| crystal | symmetry | case | method | remark | result | experiment |
|---|---|---|---|---|---|---|
| GeSb4S7 | P-3m1 | - | r2SCAN+rVV10 | - | V/N 23.5 Å3/atom | - |
| TlLiKAs | R3m, rhombohedral | - | r2SCAN meta-GGA | - | computed electronic band gap 0.90 eV | - |
| ordered Sn0.375Si0.625 | Pmm2, orthorhombic | at the lattice parameters of Ge3Si5 | r2SCAN meta-GGA | - | electronic density of states near the Fermi level (within about 0.2 eV) 0.057 states/eV per atom | - |
| AlCo2Si2 | P-3m1, trigonal | under biaxial strain of -2% in the (0001) plane | GGA-PBEsol | - | electronic density of states near the Fermi level (within about 0.2 eV) 0.270 states/eV per atom; strain energy E_s 11.88 meV atom⁻¹; mean biaxial stress (tension positive) -8.049 GPa | - |
| Sn2Fe3 | R-3m, rhombohedral | at 4.5 GPa | GGA-PBEsol | - | V/N 14.9 Å3/atom | - |
| PSF3 | Pmn21, orthorhombic | at 8 GPa | DD-RSH-CAM | - | computed smallest direct gap 8.448 eV | - |
| Ge2N2O | Imm2, orthorhombic | under biaxial strain of -1% in the (100) plane | PBEsol+D3(BJ) | - | CBM effective mass 0.33 m_e | - |
| Li3SbSSe3 | R3m, rhombohedral | - | HSE06 hybrid DFT | - | V/N 31.5 Å3/atom | - |
| Mn2O3 | R-3, rhombohedral | under biaxial strain of -3% in the (0001) plane | SevenNet-l3i5 (machine-learned potential) | doubtful | V/N 10.2 Å3/atom | unstrained Mn2O3 (R-3): volume = 9.87 Å³/atom (diffraction) |
| ordered Cu2CdSi0.5Ge0.5S4 | Amm2, orthorhombic | - | GGA-PBEsol | - | direction-averaged hole mass m_h (harmonic mean) 0.370 m_e | - |
| B6P3BiSb2 | P3m1, trigonal | - | HSE06 hybrid DFT | doubtful | computed electronic band gap 0.28 eV | - |
| Ge3Cl4Br2 | P-3m1 | - | SCAN+rVV10 | - | computed smallest direct gap 2.663 eV | - |
| NiCo4Pt3 | Pm, monoclinic | - | MACE-MPA-0 (machine-learned potential) | - | bulk modulus B 226 GPa | - |
| Zn2Au2Ba3P4 | P-3m1, trigonal | under biaxial strain of -1% in the (0001) plane | r2SCAN meta-GGA | - | unit-cell edge length a 4.276 angstrom; c-axis lattice parameter 16.68 angstrom; crystallographic density D_x 6.666 g/cc; nearest-neighbor distance averaged over all atoms 2.692 angstrom; shortest Ba–X distance (X in the first shell) 3.232 angstrom; maximum first-shell Ba–neighbour separation r_max 3.685 angstrom | - |
| Sc2Ir3Pb2 | R3m | - | MACE-MPA-0 (machine-learned potential) | - | single-crystal elastic constant C44 43.49 GPa; VRH Poisson's ratio 0.334; longitudinal sound velocity v_l (polycrystalline) 3.787 km s⁻¹; S-wave velocity of the polycrystalline material 1.892 km s⁻¹; Debye characteristic temperature from elastic data 235.2 K | - |
| Cr3GeP | Cmcm, orthorhombic | - | MS-PBEl | - | electronic density of states near the Fermi level (within about 0.2 eV) 0.898 states/eV per atom | - |